DFT results

tetragonal Ba3ZrPb2O9 (barium zirconium lead oxide) in P4/mmm, tetragonal was studied in MACE-MPA-0 (machine-learned potential), where its VRH shear modulus G equals 61.49 GPa, its Hill-averaged Young's modulus equals 156.1 GPa, its C11 equals 212.1 GPa, its C12 equals 62.38 GPa, its C13 equals 63.09 GPa and its C33 equals 215.1 GPa.
Within DFT (r2SCAN), orthorhombic intermetallic RhCu in Cmmm, orthorhombic (at 6 GPa) is found to have a cell volume per atom of 12.7 A^3/atom.
Within PW91, NaPt3Al in P6/mmm is found to have a cell volume per atom of 17.7 A^3/atom.
V2H in I41/amd (-2% biaxial strain in the (001) plane) was studied in DFT (r2SCAN) (remark: doubtful), where its strain energy per atom equals 9.379 meV per atom.
Within HSE06@PBE, tetragonal PbO (lead oxide) in P4/nmm, tetragonal is found to have a theoretical energy band gap of 2.51 eV. Measurements on it find a band gap of 1.8 eV (tetragonal alpha-PbO (litharge), single crystal, reflectivity).
tetragonal ordered CdS0.5Se0.5 in P4/mmm, tetragonal (-1% biaxial strain in the (001) plane) was studied in DFT-PBEsol, where its out-of-plane strain normal to (001) equals 0.735 %.
monoclinic ordered Sn0.5Ge0.5O in Cm, monoclinic was studied in DFT (LDA), where its directionally averaged hole effective mass (harmonic mean) equals 1.047 m_0.
La2YAlO6 in C2/m was studied in mBJ (remark: doubtful), where its effective mass of electrons equals 3.01 m_0.
pyrochlore La2Ti2O7 (+2% biaxial strain in the (110) plane) was studied in DFT (r2SCAN), where its theoretical minimum direct energy gap equals 3.155 eV. When unstrained La2Ti2O7 (P21) is measured, the optical gap is 4.0 eV.
Within PBE+D3(BJ), monoclinic ordered TiSnS2.5Te1.5 in Pm, monoclinic (-2.4% biaxial strain in the (001) plane) is found to have a cell volume per atom of 23.0 A^3/atom.
Within DFT (LDA), cubic Sr2RuBiO6 (strontium ruthenium bismuth oxide) in Fm-3m, cubic (remark: not the ground state) is found to have a largest local spin magnetic moment μ_spin of 1.817 μ_B.
trigonal NbWS2Te2 in P3m1, trigonal (-1% uniaxial strain along [1-100]) was studied in DFT-PBE, where its density of states within about 0.2 eV of the Fermi energy equals 0.644 states/eV per atom.
Within DFT (r2SCAN), orthorhombic TaTi3Si4 (tantalum titanium silicide) in Pmmm, orthorhombic (+1.6% biaxial strain in the (001) plane) is found to have an a of 3.635 angstrom, a lattice parameter b of 4.468 angstrom, a lattice parameter c of 7.422 angstrom, a crystallographic density Dx of 6.020 g/cm³, a mean nearest-neighbour (NN) spacing of 2.592 angstrom and a minimum first-shell distance around Ti of 2.575 angstrom.
Within DFT-PBE, YAlO3 in R32 (on the lattice of ScAlO3) (remark: doubtful) is found to have an effective mass of electrons of 1.33 m_0.
Within DFT-PBEsol, monoclinic ordered Cd0.5Hg0.5WO4 in P2, monoclinic is found to have an average Hg-site bond length (6 nearest neighbors) of 2.343 angstrom.
Within DFT (LDA), orthorhombic InSc2N3 (indium scandium nitride) in Cmc21, orthorhombic (on the lattice of InGa2N3) is found to have a theoretical energy band gap of 3.13 eV.